Calculated properties

crystal & space group & functional & result & lab value \\
\hline
3C-SiC & F-43m & DFT-LDA & volume per atom 10 Å3/atom & volume = 10.35 Å³/atom (diffraction) \\
Ti₂Fe₄SnC & R3̄m, #166 & PET-OMat-S (machine-learned potential) & lowest optical phonon frequency at Γ (imaginary shown as negative) -285.6 cm-1 & - \\